Calculated properties

Calculations on Zn3(BO3)(PO4) (Cm) with DFT (r2SCAN) yield a zinc 3d occupation number per atom of 9.9, a centre of gravity of the occupied Zn 3d states with respect to the top of the valence band of -4.20 eV, a boron 2p occupation number per atom of 1.0, a centre of gravity of the occupied B 2p states with respect to the top of the valence band of -4.65 eV, a phosphorus 3p occupation number per atom of 1.0 and a centre of gravity of the occupied P 3p states with respect to the top of the valence band of -5.42 eV. Calculations on Hf4CoP (P4/mcc, #124) with DFT (r2SCAN) yield a plasma frequency of 2.81 eV, a root-mean-square Fermi velocity of 2.47 ×10⁵ m/s, a ρ0λ product of 18.8 ×10⁻¹⁶ Ω m², a minimum unscreened plasma frequency of 2.23 eV, an ωp,max of 3.69 eV and an electrical resistivity times electron mean free path (ρ·λ) for transport along the best axis of 13.0 ×10⁻¹⁶ Ω m². With DFT (r2SCAN), we obtain for Sr4Zn3Si (Pmm2, #25) an ε′(633 nm) of -4.2 and an imaginary permittivity ε″ at 633 nm of 8.7. Calculations on SrMnAsF (P4/nmm) with r2SCAN shifted to the HSE06 gap yield a RI (long-wavelength limit) of 2.62, a high-frequency dielectric constant of 6.85, an index of refraction at 589 nm of 3.00, a double refraction at long wavelengths of 0.330, a birefringence Δn at 589 nm of 0.544 and an energy at which direct absorption first reaches 1 per micrometre of 1.88 eV. With r2SCAN+U, we obtain for MnGa2AsO8 (Cmmm, #65) a C44 of 94.5 GPa, a C55 of 138 GPa and a C66 of 57.8 GPa. With DFT (r2SCAN), we obtain for Na3HfF8 (Cmcm, #63) a calculated E_gap of 2.42 eV. With r2SCAN+rVV10, we obtain for RbMg4BiSb2 (P4/mmm, #123) an ab-plane effective electron mass of 0.33 m_0 and an effective electron mass in the c direction of 0.61 m_0. Calculations on C12H11Br2CuN3 (P2_1, #4) with r2SCAN+rVV10 yield a NV (300 K) of 1.4e+20 cm⁻³, an energy separation to the next valence band of the same spin of 0.03 eV and an absolute energy difference between the majority- and minority-spin VBMs of 0.02 eV. With DFT (r2SCAN), we obtain for Nb2RuAl3 (P63/mmc) a size of the Ru NMR quadrupolar coupling CQ of 7.06 MHz, a highest Ru NQR frequency of 2.12 MHz, a principal component of the electric field gradient at the aluminum site of -1.47 ×10²¹ V/m², an Al quadrupolar asymmetry parameter ηQ of 0.21, a size of the Al NMR quadrupolar coupling CQ of 5.22 MHz and a highest Al NQR frequency of 1.55 MHz. Calculations on C20H12N4NiS8 (P-1, #2) with r2SCAN+rVV10 yield a V/N of 12.3 Å³ per atom. Measurements on it find a volume of 13.13 Å³/atom (293 K, diffraction). Calculations on K4TlBr5 (I4/m, #87) with r2SCAN+rVV10 yield a density of states effective mass for electrons of 4.6 m_0, an effective density of states in the conduction band at 300 K of 2.5e+20 cm⁻³, an energy offset of the second conduction band from the first of 0.34 eV, an effective hole mass of 0.93 m_0, a DOS effective mass m*_DOS (holes) of 4.4 m_0 and a NV (300 K) of 2.3e+20 cm⁻³. With r2SCAN + SOC, we obtain for RbLaMgCl6 (P-31c, #163) a magnitude of the valence-band spin splitting of 0.00 meV, a spin-splitting coefficient αVB of 0.00 eV Å, a conduction-band spin splitting Δc of 0.00 meV and a linear spin-splitting coefficient of the conduction band of 0.00 eV Å.